When Mg2PBr (R3m) is calculated with HSE06@PBE, the theoretical smallest direct gap is 1.200 eV. When an isolated sheet of rhombohedral B4N3P (R-3m, #166) (1L) is calculated with HSE06@PBE, the theoretical smallest direct gap is 4.684 eV. When a slab model of the (11-20) surface of CsRbI2 (~11 Å thick ({110} of the parent cubic lattice), outermost Rb replaced by Na) is calculated with DFT (PBE), the theoretical smallest direct gap is 3.362 eV. When a (100)-oriented surface of tetragonal InGaTe5 (I-4, #82) (t_film = 11.9 Å) is calculated with r2SCAN meta-GGA, the theoretical smallest direct gap is 1.240 eV. We ran HSE06@PBE on a (001)-oriented surface of scheelite-type zirconium germanate (t_film = 10.5 Å) and found that its theoretical smallest direct gap is 5.945 eV. When a (010)-oriented surface of orthorhombic Ga2AlAs3 (Imm2, #44) (t_film = 18.3 Å) is calculated with PBE+D3, the theoretical smallest direct gap is 1.014 eV. When orthorhombic W2MoSi6 (C222, #21) is calculated with HSE06 hybrid DFT, the theoretical smallest direct gap is 1.016 eV. We ran HSE06 hybrid DFT on a (11-20)-oriented surface of rhombohedral MgZnO2 (R3m, #160) (t_film = 6.5 Å) and found that its theoretical smallest direct gap is 3.740 eV. When MgZnO2 (alloy, P63mc) is measured, the band gap is 4.5 eV (film). We ran r2SCAN+rVV10 on monoclinic MoSSe (Cm, #8) and found that its theoretical smallest direct gap is 1.507 eV. When a (11-20)-oriented surface of rhombohedral MgCdTe2 (R3m, #160) (t_film = 4.6 Å) is calculated with HSE06 hybrid DFT, the theoretical smallest direct gap is 3.133 eV. We ran PBE0@PBE on an isolated sheet of rhombohedral WSTe (R3m, #160) (2L) and found that its theoretical smallest direct gap is 1.839 eV. When a (0001)-oriented surface of akimotoite (magnesium metasilicate) (t_film = 9.2 Å) is calculated with r2SCAN meta-GGA, the theoretical smallest direct gap is 4.886 eV. Experimentally, bulk MgSiO3 (enstatite, Pbca) has a band gap of 8.8 eV (300 K, normal-incidence specular reflectance). We ran DFT (PBE) on a (001)-oriented surface of perovskite barium zirconium sulfide (Pnma, #62) (t_film = 10.4 Å) and found that its theoretical smallest direct gap is 0.914 eV. In experiments on bulk BaZrS3 (Pnma), the band gap is 1.78 eV (powder, diffuse reflectance). When wurtzite lithium bromide is calculated with HSE06 hybrid DFT, the theoretical smallest direct gap is 6.162 eV. As measured, LiBr (Fm-3m) has a band gap of 7.9 eV. When a (11-20)-oriented surface of rhombohedral Mg2Zn3S3Se2 (R3m, #160) (t_film = 5.9 Å) is calculated with DFT (PBEsol), the theoretical smallest direct gap is 2.629 eV. We ran HSE06 hybrid DFT on rhombohedral Pb2SSe (R-3m, #166) and found that its theoretical smallest direct gap is 0.898 eV. In experiments on PbS0.5Se0.5 (alloy, Fm-3m), the band gap is 0.33 eV (300 K). We ran PBE+D3(BJ) on a (100)-oriented surface of orthorhombic KLaC2O6 (Pmn21, #31) (t_film = 5.1 Å) and found that its theoretical smallest direct gap is 3.478 eV. We ran rev-vdW-DF2 on a sheet of Ge2PBr (Pmn21) (1 layer) and found that its theoretical smallest direct gap is 1.216 eV. We ran HSE03 on an isolated sheet of rhombohedral Al2SeS (R3m, #160) (2L) and found that its theoretical smallest direct gap is 3.121 eV. We ran HSE06@PBE on a (11-20)-oriented surface of rhombohedral Sr2Cl2BrI (R3m, #160) (t_film = 9.6 Å) and found that its theoretical smallest direct gap is 4.738 eV. When rhombohedral ScInO3 (R3c, #161) is calculated with BLYP, the theoretical smallest direct gap is 2.992 eV. When rock salt silver chloride (Fm-3m, #225) is calculated with PBE+D3, the theoretical smallest direct gap is 3.207 eV. Measurements on it find a smallest direct gap of 5.15 eV. We ran DFT (PBE) on a (111)-oriented surface of diamond cubic tin (15.1 Å layer with hydrogen surface passivation) (remark: doubtful: the gap is so narrow that the bands may be crossed or inverted) and found that its theoretical smallest direct gap is 0.017 eV. As measured, bulk Sn (α, Fd-3m) has a band gap of 0.0 eV (0 K). We ran PBE0@PBE on an isolated sheet of monoclinic SnPtS2Se2 (P2/m, #10) (2L) and found that its theoretical smallest direct gap is 2.387 eV.